Computed values

zirconium monochloride, atomically thin sheet, under an in-plane biaxial strain of -0.8% by DFT (PBE) → theoretical VBM–CBM gap 0.00 eV
hafnium titanium nitride HfTi3N4 (Cmmm, No. 65), biaxially strained by +1% in the (001) plane by GFN1-xTB (tight binding) → strain-induced change in total energy 2.674 meV/atom, average in-plane stress (σ_xx + σ_yy)/2 (tensile > 0) 3.922 GPa
D022 vanadium trialuminide (I4/mmm, No. 139) by PET-MAD-S 1.6 (machine-learned potential) (remark: without LO-TO splitting) → maximum zone-center phonon frequency (no LO-TO splitting) 402 cm-1
ZrNi4Zn (F-43m), +1.6% uniaxial strain along [001] by DFT-LDA → density of electronic states g(E) within roughly 0.2 eV on either side of the Fermi level 0.587 states/eV per atom, strain-induced change in total energy 1.627 meV/atom, uniaxial stress σ (positive in tension) 2.687 GPa
Ge3Si3N8 (C2, No. 5) by DFT (PBE) → cell volume per atom 10.6 Å3/atom
titanium nickel silicide TiNiSi2 (Pmn21, No. 31), biaxially strained by +1.6% in the (001) plane by DFT (PBE) → theoretical VBM–CBM gap 0.00 eV
ruthenium vanadium oxide RuVO3 (R3c, No. 161) by DFT (PBE) (remark: not the ground state) → cell volume per atom 10.1 Å3/atom
indium gallium arsenide In2GaAs3 (Imm2, No. 44), biaxially strained by +1% in the (001) plane by DFT (PBE) → cell volume per atom 27.8 Å3/atom
MgCd2ZnO4 (P3m1), -1.5% biaxial strain in the (0001) plane by MACE-MPA-0+D3(BJ) (machine-learned potential) → cell volume per atom 14.0 Å3/atom
aluminum gallium oxide AlGa3O6 (R3, No. 146), +3% (0001) biaxial strain, out-of-plane dimension fixed by PET-OMat-S (machine-learned potential) → strain-induced change in total energy 26.68 meV/atom, average in-plane stress (σ_xx + σ_yy)/2 (tensile > 0) 13.68 GPa
lead tetrafluoride (I4/mmm, No. 139) by DFT-LDA → cell volume per atom 13.5 Å3/atom; vs measured: volume 14.48 Å³/atom (diffraction)
silver copper sulfide (Cmcm, No. 63), +3% (001) biaxial strain, out-of-plane dimension fixed by DFT (PBEsol) (remark: doubtful: it relaxed to a cell whose proportions differ from the given one's by over 8%) → lowest zone-center optical phonon frequency (negative if imaginary) 16.07 cm-1
ZrHfSrBaO6 (F-43m, No. 216) by MACE-MPA-0 (machine-learned potential) → cell volume per atom 14.8 Å3/atom
dititanium nitride (R-3m, No. 166) by DFT (PBE) → lowest zone-center optical phonon frequency (negative if imaginary) 222.9 cm-1
chalcopyrite magnesium silicon nitride, uniaxially strained by +3% along [110] by GW (G₀W₀@PBE) → theoretical VBM–CBM gap 4.98 eV; vs measured: unstrained MgSiN2 (wurtzite-type superstructure, orthorhombic, Pna21): band gap 5.6 eV (powder, X-ray absorption and emission spectroscopy)
silver iron gallium selenide AgFeGa4Se8 (C2, No. 5) by DFT (PBE) → magnetic moment 0.29 Bohr magnetons per atom
IrNi7Ge2Si6 (Pm) by r2SCAN meta-GGA → cell volume per atom 12.6 Å3/atom
tin lead germanide SnPbGe2 (R3m, No. 160) by PET-OMAD-S (machine-learned potential) → lowest zone-center optical phonon frequency (negative if imaginary) 16.27 cm-1
Cd4SSe2Te (P3m1, No. 156), biaxially strained by +0.5% in the (0001) plane by r2SCAN meta-GGA → strain-induced change in total energy 0.229 meV/atom, average in-plane stress (σ_xx + σ_yy)/2 (tensile > 0) 0.392 GPa
indium scandium oxide InScO3 (P3m1, No. 156) by mBJ (remark: doubtful) → directional harmonic mean hole mass ⟨1/m_h*⟩⁻¹ 1.583 m_0
PtCoNi2Si4 (Pm), -1.6% uniaxial strain along [010] by PET-OMAD-S (machine-learned potential) → strain-induced change in total energy 0.700 meV/atom, uniaxial stress σ (positive in tension) -1.097 GPa
hcp magnesium metal, biaxially strained by +3% in the (10-10) plane by PET-OMAD-S (machine-learned potential) → cell volume per atom 23.4 Å3/atom; vs measured: unstrained Mg (P63/mmc): volume 23.79 Å³/atom (diffraction)
face-centered cubic palladium by DFT (PBEsol) → density of electronic states g(E) within roughly 0.2 eV on either side of the Fermi level 2.120 states/eV per atom, Fermi velocity averaged over the Fermi surface 2.954 10⁵ m/s, Voigt–Reuss–Hill shear modulus 53.07 GPa, Hill-averaged Young's modulus 146.5 GPa, elastic tensor component C11 245.0 GPa, elastic tensor component C12 182.9 GPa; vs measured: shear modulus 43.5 GPa (fcc), Young's modulus 123 GPa (polycrystal, 293 K), C11 234.1 GPa, C12 176 GPa (cubic, single crystal, 298 K, adiabatic)
cesium barium tin iodide Cs2BaSnI6 (P4/m, No. 83), biaxially strained by -0.5% in the (001) plane by DFT (PBEsol) → relative change in the (001) interplanar spacing 0.186 %